First-principles data

BEEF-vdW run on Y₃Co [#62], (0 0 1)-oriented surface, slab thickness = 6.2 Å finished: D(E) averaged from about 0.2 eV below to about 0.2 eV above EF = 1.329 states/eV per atom
MS1 run on Ta₄Rh [#87], (1 1 0)-oriented surface, slab thickness = 10.1 Å finished: D(E) averaged from about 0.2 eV below to about 0.2 eV above EF = 1.232 states/eV per atom
DFT-r2SCAN run on ordered In₀.₆Al₀.₄Sb [#119], neutral V_In center (site 1 of 2), simulation box of 30 atoms finished: mean radial shift ⟨Δr⟩ of the defect's first neighbours (negative if inward) = -0.417 Å, largest displacement magnitude among host-lattice atoms = 0.424 Å
DFT-PBEsol run on LaPdZnGa₂ [#119], (1 0 0)-oriented surface, slab thickness = 4.3 Å finished: D(E) averaged from about 0.2 eV below to about 0.2 eV above EF = 0.762 states/eV per atom
DFT-PBEsol run on V₂MoAu [#123], neutral Vac_V center, simulation box of 32 atoms finished: D(E) averaged from about 0.4 eV below to about 0.4 eV above EF = 1.063 states/eV per atom
DFT-r2SCAN run on ZrNbNO₃ [#4], Hf_Zr center, 1 out of 4 finished: ΔE_sub = -0.16 eV
TM run on MgLaAg₂ [#194], (101̄0)-oriented surface, slab thickness = 4.2 Å finished: work function Φ = 3.12 eV
DFT-HSE06 run on α-vanadia [#59], Ir_V center, 1 out of 8 finished: ΔE_sub = 7.33 eV
DFT-r2SCAN run on Ca₂Au₄Ga₃Sn [#21] finished: D(E) averaged from about 0.4 eV below to about 0.4 eV above EF = 0.376 states/eV per atom
DFT-PBEsol run on TaMn2Ga [Fm-3m], Ti substituting for Ta, 1 in 8 finished: ΔE_sub = -0.26 eV
DFT-r2SCAN run on gadolinium diboride, (112̄0) slab, thickness ~8 Å, Sc replacing the outermost Gd atoms finished: calculated energy gap = 0.00 eV
DFT-HSE06 run on Hf₄NiGe [#97], neutral Ge_Ni center, simulation box of 24 atoms finished: D(E) averaged from about 0.4 eV below to about 0.4 eV above EF = 0.655 states/eV per atom
DFT-PBEsol run on W7Ni6 [R-3m] finished: C33 = 479.9 GPa, C44 = 100.4 GPa, Poisson's ratio (Hill) = 0.366, longitudinal acoustic velocity (polycrystalline average) = 5.101 km s⁻¹, vt (polycrystal) = 2.342 km s⁻¹, θD from the mean sound velocity = 333.8 K
DFT-r2SCAN run on BeZnTe₂ [#8], In_Zn center (site 2 of 2), 1 out of 8 finished: net spin magnetisation per cell = 1 μB, largest atomic spin magnetic moment = 0.227 μB
r2SCAN+rVV10 run on PtPd4InGe [P4/mmm], Al substituting for Pt, 1 in 4 finished: D(E) averaged from about 0.4 eV below to about 0.4 eV above EF = 0.217 states/eV per atom
optB86b-vdW run on Pt7Al [Fm-3m], Hg substituting for Al, 1 in 4 finished: D(E) averaged from about 0.4 eV below to about 0.4 eV above EF = 1.003 states/eV per atom
AM05 run on MoCuAl₄ [#139], neutral V_Cu center, simulation box of 24 atoms finished: D(E) averaged from about 0.4 eV below to about 0.4 eV above EF = 0.183 states/eV per atom
MACE-MPA-0 (machine-learned potential) run on Ir₂CoPt [#160] (remark: without LO-TO splitting) finished: highest phonon wavenumber at q = 0 (without LO–TO splitting) = 227 1/cm
DFT-HSE06 run on Mg₃Ir₂PdIn₃ [#189], (101̄0)-oriented surface, slab thickness = 19.9 Å finished: work function Φ = 4.13 eV
DFT-HSE06 run on Ba₂ZrS₂Te₂ [#139] finished: calculated energy gap = 0.61 eV
PBEsol+DMFT run on MnNiSe₂ [#164], (101̄0)-oriented surface, slab thickness = 6.3 Å finished: largest long-lived d-shell local moment in the paramagnetic state = 4.218 μB, largest instantaneous d-electron local moment = 4.293 μB
DFT-PBEsol run on CoNiCu₂ [#187] finished: D(E) averaged from about 0.2 eV below to about 0.2 eV above EF = 0.955 states/eV per atom, mean Fermi velocity ⟨vF⟩ = 3.008 10⁵ m/s, degree of spin polarisation around EF = -50.39 %, Hill-averaged shear modulus GH = 76.63 GPa, modulus of elasticity (Hill average) = 203.5 GPa, C11 = 329.3 GPa
HISS run on copper bismuthate [#139], (1 0 0)-oriented surface, slab thickness = 9.8 Å finished: work function Φ = 5.04 eV; vs experimental value: Bi2CuO4 (P4/ncc): work function = 5.79 eV (film, UPS secondary-electron cutoff)
DFT-r2SCAN run on chromium gallium carbide MAX phase, Ge_C center, 1 out of 8 finished: a-axis length = 2.985 Å, c-axis lattice parameter = 12.57 Å
r2SCAN+D3(BJ)-ATM+SOC run on Ag9Cu [P4/m], (110) surface, 13.5 Å film finished: work function Φ = 4.04 eV
DFT-PBEsol run on HfNi2Si2 [I4/mmm], Pb substituting for Ni, 10% Pb finished: D(E) averaged from about 0.4 eV below to about 0.4 eV above EF = 0.413 states/eV per atom
PET-MAD-S 1.6 (machine-learned potential) run on Pt₂Si₃ [#194], Cd_Pt center, 1 out of 12 finished: ΔE_sub = 3.26 eV
DFT-r2SCAN run on SnGe4S2Te3 [Cm], neutral Te vacancy (site 2 of 3), 30-atom cell finished: calculated largest gap near EF = 0.213 eV, calculated HOMO-LUMO energy gap ΔEHL = 0.000 eV
EAM (force field) run on Ag₂Cu₂Pd [#38] finished: vt (polycrystal) = 1.869 km s⁻¹, θD from the mean sound velocity = 255.9 K
TPSSh run on 2H-tin(IV) sulfide [#164] finished: calculated largest gap near EF = 2.164 eV, calculated HOMO-LUMO energy gap ΔEHL = 2.164 eV; vs experimental value: band gap = 2.3 eV (hexagonal)
TASK run on PrTlMo2O8 [P4/nnc], W substituting for Mo, 1 in 4 finished: net spin magnetisation per cell = 4 μB, largest atomic spin magnetic moment = 1.821 μB
DFT-r2SCAN run on Sn2NiF6 [P-3], sheet, 2 layers finished: directionally averaged hole effective mass (harmonic mean) = 3.662 m_e, largest atomic spin magnetic moment = 1.748 μB